CoF2 (space group P42/mnm) | revPBE+D3 (remark: D3 may have made this false) | volume 12.0 Å3/atom [lab value: volume = 11.68 Å³/atom (diffraction)]
Cs2AgInCl6 double perovskite | LDA | volume 26.5 Å3/atom [lab value: volume = 28.68 Å³/atom (213 K, diffraction)]
Li2In2SiSe6 (space group No. 9) | MS2 | volume 25.5 Å3/atom [lab value: volume = 25.07 Å³/atom (296 K, diffraction)]
PbTaSe2 (space group No. 187) | RPBE | volume 25.8 Å3/atom [lab value: volume = 23.96 Å³/atom (diffraction)]
RuGa2 (space group Fddd) | optB88-vdW | volume 14.5 Å3/atom
Cs2CdGe3Se8 (space group No. 19) | r2SCAN+D4 | volume 31.8 Å3/atom [lab value: volume = 31.10 Å³/atom (293 K, diffraction)]
willemite-type Zn2GeO4 | rVV10 | volume 13.9 Å3/atom [lab value: volume = 13.41 Å³/atom (diffraction)]
antifluorite K2Se | r2SCAN | volume 37.8 Å3/atom [lab value: volume = 37.69 Å³/atom (diffraction)]